First-principles data

Crystal & Symmetry & Case & experimental value & Method & Remark & Result \\
\hline
ZnGa2S2Te2 & P1 & neutral Ga-on-Zn antisite, 35-atom cell & - & GGA-PBEsol & - & calculated maximum gap around the Fermi energy 1.201 eV; calculated energy separation between the highest filled and lowest empty states 0.000 eV \\
monoclinic RbGeF$_2$Cl & P2$_1$/m & O$_{Cl}$, 1 in 6 & - & r2SCAN+D3(BJ)-ATM & - & calculated maximum gap around the Fermi energy 2.378 eV; calculated energy separation between the highest filled and lowest empty states 1.262 eV \\
cadmoselite (CdSe) & - & Pd$_{Cd}$, 1 in 18 & undoped CdSe (P63mc): band gap = 1.7 eV (bulk) & r²SCAN & - & calculated maximum gap around the Fermi energy 0.213 eV; calculated energy separation between the highest filled and lowest empty states 0.000 eV \\
double perovskite Sr$_2$YTaO$_6$ & - & Hf$_{Ta}$, 1 in 4 & undoped Sr2YTaO6 (P21/c): band gap = 4.7 eV (powder, diffuse reflectance) & PBE0 & - & calculated maximum gap around the Fermi energy 4.870 eV; net μ$_{spin}$ per cell 1 Bohr magnetons; highest spin magnetic moment among all atomic sites 0.249 Bohr magnetons \\
trigonal Na$_2$ZrF$_6$ & P$\bar{3}$1m & O$_{i}$[0], 27-atom cell & - & HSE & - & calculated maximum gap around the Fermi energy 6.374 eV; calculated energy separation between the highest filled and lowest empty states 6.374 eV \\
β-Si$_3$N$_4$ & - & Ir$_{Si}$, 1 in 18 & undoped Si3N4 (amorphous): band gap = 5.0 eV (stoichiometric) & WC & doubtful & calculated maximum gap around the Fermi energy 1.005 eV \\
monoclinic La$_2$NiZnO$_6$ & C2/m & - & - & LDA & - & calculated maximum gap around the Fermi energy 0.772 eV; calculated energy separation between the highest filled and lowest empty states 0.772 eV \\
ferroelectric LiNbO$_3$ & - & - & band gap = 4.0 eV (approximate value) & Hartree-Fock & - & calculated maximum gap around the Fermi energy 13.57 eV; calculated energy separation between the highest filled and lowest empty states 13.57 eV \\
matlockite-type BaFI & - & H$_{F}$, 1 in 8 & - & HSEsol & - & calculated maximum gap around the Fermi energy 4.748 eV; calculated energy separation between the highest filled and lowest empty states 4.748 eV \\
wurtzite MgTe & - & Na$_{Mg}$, 1 in 18 & undoped MgTe (β, wurtzite, P63mc): band gap = 3.49 eV (direct) & GGA-PBEsol & - & calculated maximum gap around the Fermi energy 2.320 eV; calculated energy separation between the highest filled and lowest empty states 0.000 eV \\
Al2BP3 & Cm & - & - & GW (G0W0 from r2SCAN) & - & calculated maximum gap around the Fermi energy 1.751 eV; calculated energy separation between the highest filled and lowest empty states 1.751 eV \\
alpha-As$_2$Te$_3$ & - & Mo$_{As}$ (6-fold site), 12.5% Mo & undoped As2Te3 (C2/m): band gap = 1.0 eV (298 K) & HSE & - & calculated maximum gap around the Fermi energy 0.585 eV; calculated energy separation between the highest filled and lowest empty states 0.585 eV; net μ$_{spin}$ per cell 3 Bohr magnetons; highest spin magnetic moment among all atomic sites 2.397 Bohr magnetons \\
CsAgTeS3 & P21/c & - & CsAgTeS3 (β-KAgTeS3 type): band gap = 2.4 eV & DD-RSH-CAM & - & calculated maximum gap around the Fermi energy 3.650 eV; calculated energy separation between the highest filled and lowest empty states 3.650 eV \\
tetragonal Rb$_2$CaMgBi$_2$ & P$\bar{4}$m2 & Ca$_{Rb}$[0], 24-atom cell & - & GGA-PBEsol & - & calculated maximum gap around the Fermi energy 0.406 eV; calculated energy separation between the highest filled and lowest empty states 0.000 eV \\
monoclinic CdHgSTe & Pm & Te$_{S}$[0] (next to 2 Cd and 2 Hg), 24-atom cell & - & HSE & - & calculated maximum gap around the Fermi energy 0.528 eV; calculated energy separation between the highest filled and lowest empty states 0.528 eV \\
rhombohedral CsMgH$_3$ & R$\bar{3}$m & - & - & AM05 & - & calculated maximum gap around the Fermi energy 2.495 eV; calculated energy separation between the highest filled and lowest empty states 2.495 eV \\
monoclinic Mg$_2$Zn$_2$STe$_3$ & Pm & I$_{S}$, 1 in 4 & - & EV93 & - & calculated maximum gap around the Fermi energy 2.001 eV; calculated energy separation between the highest filled and lowest empty states 0.000 eV \\
wolframite-type InVO$_4$ & - & C$_{O}$ (4-fold site), 1 in 32 & - & mBEEF & doubtful: the cells may differ in a second way, such as a distortion that only some of them made, so their differences needn't come from the stated change & calculated maximum gap around the Fermi energy 1.321 eV; calculated energy separation between the highest filled and lowest empty states 1.321 eV \\
scheelite-type CaMoO4 & I41/a & Sn substituting for Ca, 1 in 4 & undoped CaMoO4 (I41/a): band gap = 3.87 eV (powder, optical band gap) & HSE & - & calculated maximum gap around the Fermi energy 3.426 eV; calculated energy separation between the highest filled and lowest empty states 3.426 eV \\
tetragonal PbTiO$_3$ & P4mm & Re$_{Pb}$, 1 in 8 & - & HISS & doubtful & calculated maximum gap around the Fermi energy 1.446 eV \\
tetragonal Li$_2$HgSiSe$_4$ & I$\bar{4}$2m & Vac$_{Li}$[0], 32-atom cell & - & HSE & - & calculated maximum gap around the Fermi energy 1.981 eV; calculated energy separation between the highest filled and lowest empty states 0.000 eV \\
tetragonal BaMgLaRuO$_6$ & I$\bar{4}$ & Sr$_{Ba}$, 1 in 4 & - & HSE & not the ground state & calculated maximum gap around the Fermi energy 2.275 eV; calculated energy separation between the highest filled and lowest empty states 2.275 eV; net μ$_{spin}$ per cell 12 Bohr magnetons; highest spin magnetic moment among all atomic sites 1.825 Bohr magnetons \\
triclinic MgAuF$_5$ & P$\bar{1}$ & Vac$_{F}$[0] (site 1 of 3), 28-atom cell & - & HSE & doubtful & calculated maximum gap around the Fermi energy 1.665 eV \\
orthorhombic ScCuZrSe$_4$ & Imma & - & - & HSE & - & calculated maximum gap around the Fermi energy 0.540 eV; calculated energy separation between the highest filled and lowest empty states 0.540 eV \\